Q: What does SCAN+rVV10 give for AuIRb₂ (Fm3̄m, cubic) (remark: doubtful)?
A: The mean electron effective mass is 0.50 electron masses.

Q: What does PBEsol give for Ti3AlC (Pm-3m) (+1.2% biaxial strain in the (001) plane)?
A: The density of states within about 0.2 eV of the Fermi level is 0.608 states/eV per atom, the energy relative to the unstrained cell is 4.862 meV/atom and the mean in-plane stress, positive in tension is 4.399 GPa.

Q: What does BEEF-vdW give for HfPtSe₆Sn (P312, trigonal)?
A: The mean electron effective mass is 0.81 electron masses.

Task: estimate the r2SCAN+SOC result for Heusler AlCo₂Ti (Fm3̄m, cubic) (-1% uniaxial strain along [110]).
Answer: density of states within about 0.2 eV of the Fermi level 0.297 states/eV per atom, largest spin moment on one atom 0.802 μB and largest orbital moment on one atom, in size 0.016 μB
Experiment gives unstrained AlCo2Ti (Fm-3m) an ordered moment of 0.35 μB (for Co).